Within HSE06, Ag2MoO4 (Fd-3m) is found to have a calculated least direct gap of 3.60 eV. In experiments on it, the optical gap is 3.38 eV (the highest of five samples, the lowest being 3.30 eV, at an unstated temperature, by diffuse reflectance, on a powder).
The (110) surface of K2PdSb2 (Cmcm) was studied in r2SCAN, where its surface energy equals 0.22 J/m2.
Mn2CoGa (010) (Imm2, no. 44) was studied in r2SCAN, where its surface energy equals 1.81 J/m2.
RbCoSe2 (010) (C2/c, no. 15) was studied in r2SCAN+rVV10, where its surface energy equals 0.20 J/m2.
Within r2SCAN, ordered Ga0.5Al0.5P (100) (Pmc2_1, no. 26) is found to have a surface energy of 0.87 J/m2.
Within r2SCAN, KBaLaSiO5 (Ima2, no. 46) is found to have an energy of formation of -3.09 eV/atom.
Within r2SCAN+U ΔSCF, scaled to measurement, NaYBr4 (P2/c, no. 13) is found to have an estimated energy of Ce³⁺'s lowest 4f-5d absorption of 3.53 eV.
Y2MgAs2Te (P4/nmm, no. 129) was studied in r2SCAN, where its net moment equals 0.00 μB/atom.